Computed values

Formula; Symmetry; Case; expt.; Functional; Theoretical E_g [eV]
indium gallium aluminum oxide (InGaAl2O6); R3, no. 146; +0.8% uniaxial strain along [0001]; -; WC; 2.81
CdHgAsCl; P3m1; -; -; r2SCAN; 0.00
zinc-blende germanium carbide; -; -; -; HSE06@PBE; 2.40
InGaPAs; P-4m2, no. 115; -3.6% biaxial strain in the (110) plane, other dimensions held; -; PBE; 0.57
Sr2BN2Br; R-3m, no. 166; -; -; GW (G0W0 from PBE); 3.95
CsLiH4SO5; Cm, no. 8; -3% biaxial strain in the (001) plane; -; r²SCAN+rVV10; 5.08
Hf3S4Se2; P-3m1, no. 164; +1% biaxial strain in the (0001) plane; -; r2SCAN; 0.58
Si (silicon); -; -; band gap = 1.1 eV (diamond structure, 0 K); HSEsol; 1.09
CdZn3S4; Amm2; -; Cd0.25Zn0.75S (alloy, P63mc): band gap = 3.2 eV (film, optical absorption); PBE+D4; 1.76
lanthanum yttrium aluminum oxide (LaYAl2O6); R32, no. 155; -; -; r2SCAN; 5.28
zinc-blende CuCl; F-43m; -; band gap = 3.4 eV (direct); LDA; 0.53
SiO2; C2; -1% biaxial strain in the (001) plane; unstrained SiO2 (phase not stated): band gap = 9.0 eV (300 K); HSE06@PBE; 7.53
YGa2AlN4; Pm; -; -; LAK; 2.12
ordered PbTe0.5S0.5; P-4m2, no. 115; -; -; PW91; 0.24
Rb2PdC2; P-3m1; -; optical gap = 2.77 eV (at the absorption edge's inflection point, at an unstated temperature, by diffuse reflectance, on a powder); PBEsol+SOC; 1.43
WMo3S6Se2; Pm; -; -; r2SCAN; 0.85